r2SCAN+rVV10 predicts that BiTi2O6 (bismuth titanium oxide) in P-31m has an average volume per atom of 11.8 Å³/atom.

r²SCAN gives corundum-type V2O3 in R-3c an average volume per atom of 9.9 Å³/atom. Experimentally, V2O3 (R-3c) has a volume of 9.88 Å³/atom (diffraction).

r2SCAN+U predicts that MnFe2F9 (manganese iron fluoride) in C2/c has an average volume per atom of 14.8 Å³/atom.

r2SCAN+rVV10 gives YZrAsS5 in P21 an average volume per atom of 20.4 Å³/atom.

r2SCAN+rVV10 predicts that TiCu3P2 (titanium copper phosphide) in Pmn21 has an average volume per atom of 13.2 Å³/atom.

r²SCAN predicts that SiTe2 (silicon ditelluride) in I-42d has an average volume per atom of 34.6 Å³/atom.

r2SCAN+rVV10 gives ThZrSe2S2 in P21/m an average volume per atom of 26.2 Å³/atom.

r2SCAN+rVV10 predicts that CoCu2GeAs3 in C2/m has an average volume per atom of 15.6 Å³/atom.

r2SCAN+U predicts that CaCu3SnTc3O12 in Pmmn has an average volume per atom of 10.7 Å³/atom.

r2SCAN+rVV10 predicts that Ag2Hg2GeO5 in I41/amd has an average volume per atom of 14.2 Å³/atom.

r²SCAN predicts that Cs40Na10CrAg9Bi20 in P-1 has an average volume per atom of 47.1 Å³/atom.

r²SCAN predicts that Ba2CuCoN2 (barium copper cobalt nitride) in P21/c has an average volume per atom of 20.9 Å³/atom.

r²SCAN gives La2SiO4 in Pm an average volume per atom of 15.7 Å³/atom.

r2SCAN+rVV10 gives SbSe3 in P1 an average volume per atom of 27.7 Å³/atom.

r²SCAN gives ZrSi2N4 in P21/c an average volume per atom of 10.9 Å³/atom.

r²SCAN predicts that SrTa3Au in P4/nmm has an average volume per atom of 22.9 Å³/atom.